Calculated properties

r²SCAN+rVV10 predicts that CuAu3Te2 in R-3m has a conduction-band effective mass of 0.22 m_e. r2SCAN predicts that Ni3InSnS2 in R-3m, no. 166 (remark: metallic, and in good metals electrons carry most of the heat) has a Pugh ratio (K/G) of 2.17, a longitudinal sound velocity vL of 4.33 km s⁻¹, a shear-wave speed cs of 2.31 km s⁻¹, an average acoustic velocity of 2.58 km s⁻¹, a Debye temperature TD of 304 K and a κ_min of 0.78 W/(m K). HSE06 gives pyrochlore Gd2Pd2O7 a calculated Eg of 2.43 eV. r2SCAN gives Mn3FeIr4 in Pmmm, no. 47 a worst-axis resistivity scaling figure of merit ρ0 × λ of 13.6 ×10⁻¹⁶ Ω m² and a transport spin polarization of -19 %. In the lab, MgCr2O4 (Fd-3m) shows a volume of 10.33 Å³/atom (diffraction). r²SCAN+U gives spinel magnesium chromite a V/N of 10.4 A^3/atom. r2SCAN gives BaAuSn2Ge in I4mm a calculated Eg of 0.00 eV. r²SCAN+rVV10 gives LiAg2CeCl8 in P2/m, no. 10 a calculated minimum direct band gap of 0.19 eV. r2SCAN gives LiTiVSe4 in Cm an ωp of 0.68 eV, a root mean square (RMS) electron velocity on the Fermi surface of 2.32 ×10⁵ m/s, a figure of merit ρ0λ of 275 ×10⁻¹⁶ Ω m², an ωp,min of 0.16 eV, an ωp,max of 0.87 eV and a ρλ along the most favorable axis of 177 ×10⁻¹⁶ Ω m². r2SCAN predicts that BaSbO2Cl in Cmcm has a compression modulus of 48 GPa. r2SCAN gives Na2B12H12 in P21/c a compression modulus of 14 GPa. r2SCAN gives HfTiCSb in P63mc, no. 186 a bare intraband plasma frequency ħω_p of 4.81 eV, a smallest principal Drude plasma energy ħω_p of 3.90 eV, a lowest plasmon energy of 19.18 eV, a plasmonic quality factor −ε1/ε2 at 633 nm of 0.05, a solar absorptance of an opaque sample of 43 % and a VLT (10 nm film) of 28 %. r²SCAN+rVV10 gives SnIrS4 in C2/m, no. 12 an average Bader volume per Sn atom of 15.0 Å³, an average Bader volume per Ir atom of 15.3 Å³ and an average Bader volume per S atom of 23.0 Å³.